Computed values

formula, space group, case, theory, remark, result, observed
MoOs₃, No. 59, (100) plane strained biaxially by +1.5%, PET-OMAD-S (machine-learned potential), -, E_strained − E_unstrained 13.75 meV per atom; half-trace of the in-plane stress tensor (compression negative) 9.503 GPa, -
Ba6MgPbO2, Fm-3m, "+2% biaxial strain in the (001) plane, other dimensions held", MS0, -, average DOS within approximately ±0.2 eV of the Fermi level 0.896 states/eV per atom, -
ScTa₂Ga₄, No. 139, (001) plane strained biaxially by -1.5%, r2SCAN meta-GGA, -, theoretical E_g 0.00 eV, -
MnFePtPd, No. 44, keeping the MnFePtNi lattice, HSE06 hybrid DFT, -, total magnetic moment per atom 0.00 μB/atom, -
Sc₆WO₁₂, No. 148, "(0001) in-plane biaxial strain of +2.4%, no out-of-plane cell relaxation", r2SCAN+rVV10, -, theoretical E_g 3.58 eV, -
Hf4CoNi3Ge4, I-42m, +2% biaxial strain in the (001) plane, HSE06 hybrid DFT, -, average DOS within approximately ±0.4 eV of the Fermi level 0.329 states/eV per atom, -
Au₃Cd, No. 139, under uniaxial strain of -1% in the [110] direction, r2SCAN meta-GGA, -, average DOS within approximately ±0.2 eV of the Fermi level 0.276 states/eV per atom; mean magnitude of the group velocity on the Fermi surface 13.82 10⁵ m/s; E_strained − E_unstrained 0.512 meV per atom; σ_uniaxial (tensile > 0) -0.897 GPa, -
Sc₃UCo₆Ge₂, No. 156, -, DFT (PBEsol), -, average DOS within approximately ±0.4 eV of the Fermi level 1.115 states/eV per atom, -
K₂AlF₆, No. 164, at p = 15 GPa, r2SCAN meta-GGA, -, single-crystal elastic constant C33 147.5 GPa; single-crystal elastic constant C44 31.44 GPa; polycrystalline Poisson's ratio ν (Hill average) 0.370; polycrystalline longitudinal sound velocity 6.497 km/s; polycrystalline transverse sound velocity 2.951 km/s; Debye temperature from elastic wave velocities 446.3 K, -
Pb₃CdSe₄, No. 139, -, TM, -, theoretical E_g 0.15 eV, -
AlAsS₂, No. 13, -, WC, -, volume per atom 19.1 Å³ per atom, -
Na2Li2SrP2, R-3m, -, r2SCAN meta-GGA, -, electron effective mass 0.42 m_0, -
Ti₆N₆TeS₂, No. 162, keeping the Zr₆N₆TeS₂ lattice, DFT (PBEsol), -, single-crystal elastic constant C11 107.7 GPa; single-crystal elastic constant C12 34.22 GPa; single-crystal elastic constant C13 23.78 GPa; single-crystal elastic constant C33 87.78 GPa; single-crystal elastic constant C44 -26.62 GPa, -
RhPdP, No. 129, keeping the RhPdAs lattice, DFT (PBEsol), -, compression modulus 115 GPa, -
cadmium monosulfide (CdS), No. 63, -, HSE06 hybrid DFT, -, theoretical E_g 1.19 eV, CdS (P63mc): band gap 2.5 eV
WIr₂Ga, No. 123, -, DFT (PBEsol), -, enthalpy of formation -0.39 eV/atom, -
Au₃Cu₂, No. 164, under uniaxial strain of +3.6% in the [11-20] direction, EAM (force field), -, E_strained − E_unstrained 0.995 meV per atom; σ_uniaxial (tensile > 0) 0.843 GPa, -
MnAg₂, No. 12, (010) plane strained biaxially by +1%, r2SCAN meta-GGA, -, average DOS within approximately ±0.2 eV of the Fermi level 0.412 states/eV per atom; largest on-site spin moment 4.136 Bohr magnetons, -
C₁₆H₄Cl₄N₄, No. 2, at p = 6 GPa, r2SCAN+D3(BJ)-ATM, doubtful, direction-averaged hole mass m_h (harmonic mean) 2.335 m_0, -
MoPO₅, No. 15, at p = 4 GPa, DFT (PBEsol), -, total magnetic moment per atom 0.14 μB/atom, -
ZnIrBr₆, No. 148, -, SevenNet-l3i5 (machine-learned potential), -, Hill-averaged shear modulus G_H 11.36 GPa; aggregate Young's modulus Y (VRH) 29.72 GPa; single-crystal elastic constant C11 37.83 GPa; single-crystal elastic constant C12 15.12 GPa; single-crystal elastic constant C13 19.89 GPa; single-crystal elastic constant C33 51.67 GPa, -
Pb₂Te₃, No. 15, -, HSE06 hybrid DFT, doubtful: it includes the strain energy of another functional's geometry, enthalpy of formation -0.29 eV/atom, -
Fe₃AlN₄, No. 160, "(0001) in-plane biaxial strain of +2.4%, no out-of-plane cell relaxation", DFT (PBEsol), -, average nearest-neighbor distance ⟨d_NN⟩ 1.839 Å; minimum distance from Al to its nearest neighbors 1.862 Å; distance from Al to its farthest first-shell neighbor 1.988 Å, -
LiSc₂OsO₆, No. 14, (001) plane strained biaxially by +1%, r2SCAN meta-GGA, -, largest on-site spin moment 2.116 Bohr magnetons; E_strained − E_unstrained 1.553 meV per atom; half-trace of the in-plane stress tensor (compression negative) 2.461 GPa, -
TaNbPd₄, No. 65, (001) plane strained biaxially by -2%, DFT (PBEsol), -, theoretical E_g 0.00 eV, -
Ba₂InSbP, No. 11, -, r2SCAN meta-GGA, -, cell parameter a 8.199 Å; lattice parameter b 4.613 Å; cell parameter along the c axis 10.28 Å; density ρ 4.944 g/cm3; average nearest-neighbor distance ⟨d_NN⟩ 2.860 Å; angle β between the conventional lattice vectors a and c 110.4 deg, -
Pt₆Mn₅Ru, No. 12, -, r2SCAN meta-GGA, not the ground state; doubtful, volume per atom 15.0 Å³ per atom, -
Li₃AgY₄Se₈, No. 164, -, r2SCAN meta-GGA, -, theoretical E_g 1.63 eV, -
Ga2B6N5P3, P3m1, -, MACE-MPA-0 (machine-learned potential), -, lowest ω_opt(Γ) (< 0 if imaginary) 62.36 cm-1, -
PtCuGaCd, No. 216, -, r2SCAN meta-GGA, -, average DOS within approximately ±0.2 eV of the Fermi level 0.281 states/eV per atom; mean magnitude of the group velocity on the Fermi surface 11.64 10⁵ m/s, -
Nb₈Cd, No. 139, -, HSE06 hybrid DFT, -, volume per atom 18.1 Å³ per atom, -
C₂₆H₁₂Br₄FeO₂S₁₂, No. 15, (001) plane strained biaxially by +1%, HSE06+D3(BJ), -, largest on-site spin moment 3.989 Bohr magnetons, -